Computed values

[DFT (PBEsol)] Ba2P in R-3m: a = 4.575 angstrom, lattice parameter c = 23.92 angstrom, density ρ = 3.511 g/cm^3, average nearest-neighbor distance = 3.145 angstrom, shortest nearest-neighbor distance = 3.145 angstrom
[r2SCAN meta-GGA] ThCr2Si2-type BaRh2As2: a = 4.053 angstrom, lattice parameter c = 13.03 angstrom, density ρ = 7.646 g/cm^3, average nearest-neighbor distance = 2.644 angstrom, shortest nearest-neighbor distance = 2.447 angstrom; vs observed: a = 4.056, c = 12.797 Å (tetragonal ThCr2Si2 type, 293 K, single crystal X-ray diffraction)
[DFT-LDA] HfTaN2 in P-6m2, N-site O (O(N)), 1/18 substitution: a = 2.996 angstrom, lattice parameter c = 5.499 angstrom, mean dopant–neighbour distance over the 6 closest atoms = 2.243 angstrom, relative variation of the volume per atom = 0.133 %
[PBE+D3(BJ)] BiSbBr6 in R3: a = 7.070 angstrom, lattice parameter c = 19.10 angstrom
[r2SCAN meta-GGA] BaCu2S2 in I4/mmm, Rb substituting for Ba, 1 in 5: a = 3.885 angstrom, lattice parameter c = 12.74 angstrom, mean dopant–neighbour distance over the 8 closest atoms = 3.319 angstrom, relative variation of the volume per atom = 0.665 %
[DFT (PBEsol)] Hf2Zr2N3 in R3m, N-site O (O(N)) (next to 6 Hf), 1/12 substitution: a = 3.187 angstrom, lattice parameter c = 31.54 angstrom, mean dopant–neighbour distance over the 6 closest atoms = 2.289 angstrom, relative variation of the volume per atom = -0.008 %
[r2SCAN meta-GGA] zinc-blende ScN in F-43m, Cd substituting for Sc, 1 in 16: a = 4.884 angstrom, mean dopant–neighbour distance over the 4 closest atoms = 2.266 angstrom, relative variation of the volume per atom = 0.769 %
[DFT (PBEsol)] LiAlO2 in P41212, Sn substituting for Al, 1 in 8: a = 5.253 angstrom, lattice parameter c = 6.327 angstrom, mean dopant–neighbour distance over the 4 closest atoms = 2.060 angstrom, relative variation of the volume per atom = 4.344 %
[DFT (PBEsol)] A15 Nb3Al in Pm-3n, Nb-site W (W(Nb)), 1/24 substitution: a = 5.132 angstrom, mean dopant–neighbour distance over the 14 closest atoms = 2.955 angstrom, relative variation of the volume per atom = -0.444 %
[DFT (PBEsol)] Li4Ag2InBi in R3m: a = 4.644 angstrom, lattice parameter c = 23.08 angstrom, density ρ = 6.558 g/cm^3, average nearest-neighbor distance = 2.807 angstrom, shortest nearest-neighbor distance = 2.773 angstrom
[DFT (PBE)] ordered Zr0.5Ti0.5O2 in I41md: a = 6.758 angstrom, lattice parameter c = 6.241 angstrom, density ρ = 4.733 g/cm^3, average nearest-neighbor distance = 1.983 angstrom, Zr–neighbour distance averaged over the 6 closest atoms = 2.102 angstrom; vs observed: Zr0.5Ti0.5O2 (orthorhombic, Pbcn): density = 5.06 g/cm³
[r2SCAN meta-GGA] Cs2Ag2TiTe4 in P42/mcm: a = 6.553 angstrom, lattice parameter c = 15.30 angstrom, density ρ = 5.256 g/cm^3, average nearest-neighbor distance = 2.968 angstrom, Cs–neighbour distance averaged over the 18 closest atoms = 4.299 angstrom